Computed values

Task: estimate the HSE06+D3 result for Hf3ZrS2Se6 (space group Pm).
Answer: average volume per atom 25 Å³ per atom

Task: estimate the r2SCAN result for neutral V(Se) (site 2 of 4) in Mg2Cd3SSe4 (space group No. 8) (30 atoms/cell).
Answer: mean radial displacement of the defect's first coordination shell (positive outward) -0.372 Å and maximum atomic displacement in the host lattice 0.678 Å

Task: estimate the AM05 result for neutral Se(Cr) (site 2 of 2) in Cr3Se4 (space group No. 2) (28 atoms/cell).
Answer: D(E) averaged from about 0.4 eV below to about 0.4 eV above EF 0.487 states/eV per atom, spin polarisation near the Fermi level 5.51 %, net spin magnetic moment per cell 2.948 μB and maximum atom-resolved spin moment 2.958 μB

Task: estimate the rVV10 result for a two-dimensional crystal of HfSn2S4Se2 (space group No. 12) (1 ML).
Answer: EA 5.8 eV

Q: What does mBEEF give for BaPt2Al2 (space group No. 67)?
A: The D(E) averaged from about 0.4 eV below to about 0.4 eV above EF is 0.536 states/eV per atom.

Task: estimate the HSE06 result for Se(O) (next to 3 V) in CaV2O5 (space group No. 11) (1 out of 20).
Answer: theoretical widest band gap in the vicinity of the Fermi level 3.160 eV, theoretical HOMO-LUMO gap 3.160 eV, net spin magnetic moment per cell 0.000 μB and maximum atom-resolved spin moment 0.779 μB

Q: What does HISS give for Nb10Sn7 (space group No. 162)?
A: The D(E) averaged from about 0.4 eV below to about 0.4 eV above EF is 0.462 states/eV per atom.

Q: What does HSE06 give for a film with its surfaces parallel to the (110) planes of NiAlP (≈12-Å-thick layer with the outermost Al substituted by Ga, indices in the ordered crystal's lattice basis)?
A: The theoretical bandgap is 0.0 eV.

Q: What does HSE06+D3(BJ) give for P(Te) in YSiTe3 (space group No. 162) (1 out of 18)?
A: The theoretical widest band gap in the vicinity of the Fermi level is 1.301 eV and the theoretical HOMO-LUMO gap is 0.000 eV.

Q: What does MS1 give for L11 AuCu?
A: The D(E) averaged from about 0.2 eV below to about 0.2 eV above EF is 0.308 states/eV per atom and the average electron speed at the Fermi level is 10.97 10⁵ m/s.

Experimentally, Li2HfTeO6 (R3) has a band gap of 3.98 eV (powder).
Task: estimate the HSE06 result for Li2HfTeO6 (space group R3).
Answer: theoretical widest band gap in the vicinity of the Fermi level 5.104 eV and theoretical HOMO-LUMO gap 5.104 eV

Task: estimate the r2SCAN result for Ni3PtSi4Ge4 (space group No. 139).
Answer: average volume per atom 15 Å³ per atom

Q: What does r2SCAN give for a Pt4Pd5Zn4(110) slab (space group No. 87) (6.8 Å slab)?
A: The D(E) averaged from about 0.2 eV below to about 0.2 eV above EF is 0.528 states/eV per atom.

Q: What does HSE06 give for neutral Ir(i) in La2VIr4Si3 (space group No. 115) (30-atom cell, μi = μi(pure element)) (remark: doubtful: it includes the strain energy of another functional's geometry)?
A: The E_f is 2.6 eV.

Q: What does LC-ωPBE give for Mg(Be) in strontium tetrafluoroberyllate (SrBeF4) (space group No. 14) (1 out of 8)?
A: The theoretical widest band gap in the vicinity of the Fermi level is 15.16 eV and the theoretical HOMO-LUMO gap is 15.16 eV.

Q: What does r²SCAN+rVV10 give for Ca2Pt3Cu (space group No. 166)?
A: The D(E) averaged from about 0.4 eV below to about 0.4 eV above EF is 0.471 states/eV per atom.